Formula & Space group & System & Theory & Remark & ω_max(Γ) [cm^-1] & observed \\
\hline
tetragonal NaGaS₂ & I4̄2d, #122 & - & DFT (PBEsol) & without LO-TO splitting & 371 & - \\
orthorhombic Nb₄Mo₃Ru & Pmmm, #47 & - & DFT (r2SCAN) & without LO-TO splitting & 255 & - \\
SrTiSb & I4/mmm & +0.5% biaxial strain in the (110) plane & MACE-MPA-0 (machine-learned potential) & without LO-TO splitting & 164 & - \\
trigonal Co₂SiGe₂ & P3̄m1, #164 & on the lattice of Co2GaGe2 & SevenNet-l3i5 (machine-learned potential) & without LO-TO splitting & 296 & - \\
tetragonal MnNiCu₂ & I4/mmm, #139 & - & HISS & without LO-TO splitting & 259 & - \\
monoclinic copper(III) fluoride (CuF₃) & C2/m, #12 & - & PET-OMat-S+D3(BJ) (machine-learned potential) & without LO-TO splitting & 489 & - \\
rhombohedral Pb₄CdSTe₄ & R3̄m, #166 & +1.6% biaxial strain in the (0001) plane, other dimensions held & DFT (r2SCAN) & without LO-TO splitting & 180 & - \\
cubic barium aluminum tantalate (Ba₂AlTaO₆) & Fm3̄m, #225 & - & hybrid DFT (HSE06) & without LO-TO splitting & 798 & - \\
cubic Cd₆HfO₈ & Fm3̄m, #225 & - & DFT (r2SCAN) & without LO-TO splitting & 599 & - \\
orthorhombic B₄PAsSb₂ & Pmm2, #25 & - & DFT (LDA) & without LO-TO splitting & 713 & - \\
Mn3Pt & P63/mmc & - & MACE-MPA-0 (machine-learned potential) & without LO-TO splitting & 215 & - \\
tetragonal Ni₅InP & P4/mmm, #123 & - & PET-OMat-S (machine-learned potential) & without LO-TO splitting & 379 & - \\
delafossite AgAlO2 & R-3m & - & DFT (PBEsol) & without LO-TO splitting & 695 & highest zone-centre phonon = 711 cm⁻¹ (3-layer polytype, powder, Raman) \\
tetragonal zirconium(IV) chloride (ZrCl₄) & I4̄2m, #121 & at 4 GPa & HSE06+D3 & without LO-TO splitting & 424 & - \\
rhombohedral Sb₃GaAlN₅ & R3m, #160 & - & DFT (PBEsol) & without LO-TO splitting & 687 & - \\
In4NAs3 & Amm2 & -2.25% biaxial strain in the (001) plane & DFT (PBEsol) & without LO-TO splitting & 438 & - \\
La3BiS3 & C2/m & - & DFT (PBEsol) & without LO-TO splitting & 307 & - \\
rhombohedral Sn₅S₂Se₂Te & R3m, #160 & on the lattice of Ge5S2Se2Te & DFT (PBEsol) & doubtful: it relaxed to a cell whose proportions differ from the given one's by over 8%; without LO-TO splitting & 259 & - \\
orthorhombic Ga₂PAs & Pmn2₁, #31 & - & DFT (r2SCAN) & without LO-TO splitting & 371 & - \\
cubic HfCo₃B & Pm3̄m, #221 & - & AM05 & without LO-TO splitting & 722 & - \\
cubic K₂LiAlH₆ & - & at 1.5 GPa & DFT (PBEsol) & without LO-TO splitting & 1517 & - \\
FeN2 & Pnnm & on the lattice of RuN2 & SevenNet-l3i5 (machine-learned potential) & without LO-TO splitting & 1294 & - \\
cubic titanium(IV) sulfide & Fd3̄m, #227 & - & DFT (PBEsol) & without LO-TO splitting & 379 & - \\
cubic carbon ditelluride (CTe₂) & Pa3̄, #205 & at 6 GPa & PBEsol+D3(BJ) & without LO-TO splitting & 968 & - \\